* CsLaIn2Cl6 [R3, rhombohedral]: TASK harmonic average of the effective mass of holes over crystal directions 1.355 m_0
* Co3N2 [I4/mmm]: r2SCAN electronic density of states near the Fermi level (within about 0.2 eV) 0.169 states/eV per atom, degree of spin polarisation around EF 23.61 %, maximum site-projected spin moment 1.205 μB
* Pb2ZnSnS4 [R-3m, rhombohedral], lattice parameters set to Pb2CdSnS4 values: evGW@r²SCAN calculated energy band gap 0.62 eV
* MoPt3 [P63/mmc]: MEAM (force field) bulk modulus K 272 GPa
* MoAlO2 [R-3m, rhombohedral], pressure: 4 GPa: r2SCAN calculated energy band gap 0.00 eV
* Sr2Au2AsSb [P-6m2, hexagonal]: MACE-MPA-0 (machine-learned potential) shear modulus (VRH average) 27.60 GPa, modulus of elasticity (Hill average) 69.74 GPa, polycrystalline Poisson's ratio ν (Hill average) 0.264, vL (polycrystal) 3.314 km/s, polycrystalline shear wave velocity 1.878 km/s, Debye temperature from elastic constants 207.0 K
* C14H12Cl6Si2 [P-1, triclinic], +1.5% (001) biaxial strain, out-of-plane dimension fixed: r²SCAN+D3(BJ) calculated energy band gap 4.44 eV
* NaAlSSe [R3m, rhombohedral]: PBEsol+SOC CBM effective mass 0.38 m_0
* CrNi7 [P4/mmm, tetragonal]: PBEsol lattice parameter along the a axis 4.908 angstrom, unit cell dimension c 3.450 angstrom, density ρ 9.248 g/cc, average nearest-neighbour interatomic distance 2.434 angstrom
* TaFeNi2 [I4/mmm]: PET-OMat-S (machine-learned potential) mean atomic volume 12.5 Å^3/atom
* CrPSiO [Pmc21, orthorhombic], moments aligned in the same direction: optPBE-vdW mean atomic volume 17.1 Å^3/atom
* C8H12S4 [P-1, triclinic]: DD-RSH-CAM calculated direct band gap 4.505 eV
* Fe2InSi [P4/mmm], spins alternating (100) planes: HISS calculated energy band gap 0.00 eV
* Mn3CoFe6Ni6 [I4mm, tetragonal], uniaxially strained by +3% along [001]: r2SCAN net spin moment 2.08 μ_B/atom
* MnIr3Al2 [P4/mmm, tetragonal]: r2SCAN (remark: not the ground state) frequency of the lowest Γ-point optical mode (negative values denote imaginary frequencies) 97.18 cm-1
* Au6Al [R-3, rhombohedral]: mBEEF power reflection coefficient at 589 nm 68.40 %, optical extinction coefficient at a wavelength of 589 nm 3.302, refractive index n (λ = 193 nm) 1.703, optical extinction coefficient at a wavelength of 193 nm 1.574
* zinc diphosphide [Pna21, orthorhombic]: LAK (remark: doubtful) harmonic average of the effective mass of holes over crystal directions 0.632 m_0 [experiment: ZnP2 (P21/c): hole mass 4.27 m_e (along a, exciton reflectivity and transmission spectra)]
* BiGaTeO6 [P312, trigonal]: LDA harmonic average of the effective mass of holes over crystal directions 0.609 m_0
* Co8Ni [I4/mmm, tetragonal]: EAM (force field) mean atomic volume 11.1 Å^3/atom
* Ag3Cl5 [C2/m, monoclinic], uniaxially strained by +3% along [010]: vdW-DF2 electronic density of states near the Fermi level (within about 0.2 eV) 0.366 states/eV per atom, total energy per atom referenced to zero strain 0.796 meV/atom, uniaxial stress (+ tensile, − compressive) 0.620 GPa
* Ag2SnCl6 [R-3, rhombohedral]: rev-vdW-DF2 ΔEf -0.86 eV atom⁻¹
* calcium dicarbide [P-1, triclinic]: PET-OMAD-S (machine-learned potential) mean atomic volume 15.5 Å^3/atom [experiment: volume 16.32 Å³/atom (diffraction)]
* Ga2In2As3Sb [P3m1]: PBEsol C33 119.4 GPa, C44 24.44 GPa, polycrystalline Poisson's ratio ν (Hill average) 0.279, HV (empirical estimate) 4.421 GPa, vL (polycrystal) 4.162 km/s, polycrystalline shear wave velocity 2.303 km/s
* GaAlSTeSe [P1, triclinic], (100)-plane biaxial strain: -1.5%: r2SCAN E_onset (α = 10 μm⁻¹) 2.916 eV, power reflection coefficient at 589 nm 23.51 %, refractive index n (λ = 589 nm) 2.882, optical extinction coefficient at a wavelength of 589 nm 0.000, refractive index n (λ = 193 nm) 1.993, optical extinction coefficient at a wavelength of 193 nm 2.240